First-principles data

[HSE06] Zr6Ti4CuAg in I4/mmm: theoretical energy gap = 0.00 eV
[r2SCAN] ilmenite-type MgGeO3 in R-3, +1% uniaxial strain along [0001]: theoretical energy gap = 4.76 eV [measured: unstrained MgGeO3 (Pbca): optical gap = 5.68 eV (polycrystal, 295 K, diffuse reflectance)]
[HISS] In4AlAs4Sb in R3m, +1.5% shear strain between [1-100] and [11-20]: theoretical energy gap = 0.88 eV
[DD-RSH-CAM+SOC] RbKBr2F2 in Cmcm: theoretical energy gap = 5.49 eV
[WC] rock-salt CdS in Fm-3m (remark: doubtful: the gap is so narrow that the bands may be crossed or inverted): theoretical energy gap = 0.12 eV [measured: CdS (P63mc): band gap = 2.42 eV]
[mBEEF] TaW2MoP4 in P-6m2: theoretical energy gap = 0.00 eV
[HISS] cubic TiC: theoretical energy gap = 0.00 eV
[HSE06] TiSi3C4 in P3m1, +0.8% uniaxial strain along [0001]: theoretical energy gap = 1.61 eV
[HSE06] Ta3OsRu2Fe3Zn3 in Imm2: theoretical energy gap = 0.00 eV
[DD-r2SCANH] SnBi2Te4 in R-3m: theoretical energy gap = 0.84 eV
[sX-LDA] Ba2AgSb in Fm-3m: theoretical energy gap = 0.30 eV
[SOGGA] TiHfCN in P4mm: theoretical energy gap = 0.00 eV
[optB88-vdW] Cd3TeS2 in C2: theoretical energy gap = 0.32 eV
[r2SCAN] NbO-type WN, -1% biaxial strain in the (001) plane: theoretical energy gap = 0.00 eV
[PBEsol+SOC] Ni3Co in Pm-3m, on the lattice of Ni3Sn: theoretical energy gap = 0.00 eV
[SOGGA11-X] Ac2YTl3Te6 in C2/m: theoretical energy gap = 3.08 eV
[r2SCANh] Al5PBi2Sb2 in Imm2: theoretical energy gap = 1.26 eV
[HSEsol] Hf6PtAl2 in P-62m, at 8 GPa: theoretical energy gap = 0.00 eV
[HSE06+D3(BJ)] MgTe in R-3m, +1% biaxial strain in the (0001) plane, other dimensions held: theoretical energy gap = 2.48 eV [measured: unstrained MgTe (phase not stated): band gap = 3.49 eV]
[HSE06] CaCo2GeP in I4mm: theoretical energy gap = 0.00 eV
[HSE06] Cs3H2F in P-3m1: theoretical energy gap = 3.80 eV
[DD-RSH-CAM] orthorhombic perovskite KNbO3, +2.4% biaxial strain in the (001) plane, other dimensions held: theoretical energy gap = 4.53 eV
[HSE06] HgTl2PbCl4 in C2/m: theoretical energy gap = 2.46 eV
[LC-ωPBE] Sr2STe in R-3m, on the lattice of Ca2STe: theoretical energy gap = 6.42 eV
[HSE06] AgInSe2O8 in C2/m: theoretical energy gap = 3.07 eV
[HSE06] RhPdZnAl in P4mm, at 12 GPa: theoretical energy gap = 0.00 eV
[SOGGA11] YTeBr in Pmmn, -1% biaxial strain in the (001) plane: theoretical energy gap = 1.49 eV
[HSE06] ScAgGa2 in Fm-3m: theoretical energy gap = 0.00 eV
[revPBE0] Pb5S4Se in R3m: theoretical energy gap = 2.90 eV
[HSE06] Ca4AsSbO in I4mm, +1.6% biaxial strain in the (100) plane, other dimensions held: theoretical energy gap = 1.81 eV
[vdW-DF2] SrTa2O6 in C2/m: theoretical energy gap = 4.06 eV [measured: SrTa2O6 (orthorhombic, Pnma): band gap = 4.4 eV]
[HSEsol] TaPt4 in I4/m: theoretical energy gap = 0.00 eV